Calculated properties

compound & space group & case & lab value & theory & remark & result \\
\hline
Sc2Ir3Al9 & C2/c & (001) surface & - & DFT-r2SCAN & - & E$_{surf}$ 1.91 J/m^2 \\
rhombohedral B$_{2}$C$_{3}$N$_{6}$ & R$\bar{3}$c, #167 & - & - & a calculation of effective masses (r2SCAN on HSE06's structure, without spin-orbit coupling) & - & absolute CBM offset between spin channels 0.00 eV; splitting between the lowest and next conduction bands at the conduction band minimum 0.33 eV; smallest energy separation to the next band among states near the valence band maximum 0.00 eV; m$_{h}$* along the lightest direction 1.26 m0; splitting between the spin-up and spin-down valence band maxima 0.00 eV; VB1–VB2 splitting at the VBM 0.02 eV \\
Hf3Os2AgBi & P4/nmm & - & - & DFT-r2SCAN & - & V/N 20.2 Å³/atom \\
Ti3Al2C2 & R-3m & - & - & DFT-r2SCAN & - & net magnetization 0.00 μB/atom \\
B3 beryllium selenide & - & - & - & HSE06+D3 & - & formation enthalpy -0.93 eV/atom \\
tetragonal KTi4SiO2Te2 & P4/mmm & - & - & DFT-r2SCAN & - & bulk modulus B$_{0}$ 71 GPa \\
monoclinic CaThSi$_{2}$ (22$\bar{1}$) & C2/c, #15 & - & - & DFT-r2SCAN & - & E$_{surf}$ 0.93 J/m^2 \\
orthorhombic NaCaBiMoO6(1 0 0) & Pna21 & - & - & DFT-r2SCAN & - & E$_{surf}$ 0.35 J/m^2 \\
CsAl2Ti2F15 & R-3c & - & - & DFT-r2SCAN & with most of the surface rearranged & average surface energy of the equilibrium crystal shape 0.33 J/m^2; surface area fraction of the dominant form on the equilibrium crystal shape 64 %; flatness of the equilibrium crystal habit 1.18; Wulff shape elongation 1; equilibrium morphology sphericity 0.84; formation energy of a 5 nm nanoparticle -3.668 eV/atom \\
ZrZn2Al & P4/mmm & (113) surface & - & DFT-r2SCAN & - & E$_{surf}$ 1.87 J/m^2 \\
triclinic IrSbPS$_{4}$Br$_{3}$ & P$\bar{1}$, #2 & Si$_\text{P}$ & - & r2SCAN+rVV10, against HSE06's band edges & - & E$_{C}$ − E$_{D}$ 1.74 eV; E$_{A}$ − E$_{V}$ 0.86 eV; trap depth of the deepest defect level, relative to the nearest band edge 0.86 eV; photon energy at the acceptor emission maximum 1.33 eV; classical barrier for nonradiative carrier capture 1.17 eV \\
tetragonal Cs$_{2}$CaGeO$_{4}$ (101) & I$\bar{4}$, #82 & - & - & DFT-r2SCAN & - & E$_{surf}$ 0.58 J/m^2 \\
monoclinic LaNiO$_{3}$ & P2$_{1}$/c, #14 & - & - & DFT-r2SCAN & the magnetic order is undecided & net magnetization 0.00 μB/atom \\
tetragonal LuO(OH) (lutetium oxide hydroxide) & I4/m, #87 & - & - & DFT-HSE06 & - & calculated bandgap 4.48 eV \\
Ta7Sb2O & I4/mmm & - & - & DFT-r2SCAN & - & bulk modulus B$_{0}$ 76 GPa \\
Nd2CuGa3 & Imm2 & - & - & DFT-PBEsol & - & average energy of a set of vacancies 1.82 eV \\
Sr2PbBi2Si3O12 & P-1 & - & - & DFT-r2SCAN & - & shear modulus 35 GPa; modulus of elasticity 87 GPa \\
tetragonal Sc$_{2}$CF & I4$_{1}$/amd, #141 & - & - & DFT-PBEsol & - & V/N 12.4 Å³/atom \\
Pt (platinum) & - & (110)-oriented surface & work function 5.84 eV (single crystal, (110) face, field emission) & DFT-r2SCAN & - & electron work function 5.47 eV \\
monoclinic GdAu$_{15}$Se$_{16}$ & P2/m, #10 & - & - & r2SCAN+rVV10 & the magnetic order is undecided & maximum local magnetic moment 6.95 Bohr magnetons; saturation magnetization 0.11 T; energy of the lowest non-ferromagnetic order relative to the ferromagnetic state -3 meV per magnetic atom \\
InAl4N5 & P21 & - & Al0.8In0.2N (alloy, P63mc): band gap 4.24 eV (film, along c, 300 K, spectroscopic ellipsometry) & DFT-HSE06 & - & calculated bandgap 4.21 eV \\
orthorhombic Ba$_{3}$ZnO$_{4}$ (101) & Pmm2, #25 & - & - & DFT-r2SCAN & - & E$_{surf}$ 0.52 J/m^2 \\
anti-K2NiF4-type Sr$_{4}$P$_{2}$O & - & - & - & the study of doping limits (r2SCAN+rVV10, against HSE06's band edges) & - & upper limit of the Fermi level under n-type doping, measured down from the CBM -0.44 eV \\
tetragonal GdAg$_{8}$Hg$_{16}$Ga$_{7}$S$_{32}$ & P$\bar{4}$2m, #111 & - & - & DFT-r2SCAN & - & V/N 24.1 Å³/atom \\
monoclinic CuAu$_{5}$In (10$\bar{2}$) & P2$_{1}$/m, #11 & - & - & DFT-r2SCAN & - & E$_{surf}$ 0.79 J/m^2 \\
tetragonal CsGdRu$_{4}$Si$_{2}$As$_{2}$ & P4/mmm, #123 & - & - & DFT-r2SCAN & - & formation enthalpy -0.74 eV/atom \\
KLi2VTe4 & I-42m & - & - & DFT-HSE06 & - & calculated minimum vertical gap between the valence and conduction bands 1.11 eV; calculated band gap including spin-orbit coupling 0.97 eV \\
orthorhombic Lu$_{3}$Cu$_{3}$AlSi$_{2}$ & Cmc2$_{1}$, #36 & - & - & DFT-r2SCAN & - & net magnetization 0.00 μB/atom \\
tetragonal Be$_{2}$BPN$_{4}$ & I$\bar{4}$, #82 & - & - & r2SCANh & - & formation enthalpy -1.21 eV/atom \\
triclinic V$_{14}$Mo$_{14}$O$_{76}$Te & P1, #1 & - & - & r2SCAN+rVV10 & - & formation enthalpy -2.18 eV/atom \\
rhombohedral NaTi$_{2}$(PO$_{4}$)$_{3}$ (NTP) & R$\bar{3}$c, #167 & - & - & DFT-HSE06 & - & formation enthalpy -2.70 eV/atom \\
orthorhombic copper metagermanate & - & - & bulk modulus 40 GPa & r2SCAN+rVV10 & - & bulk modulus B$_{0}$ 64 GPa \\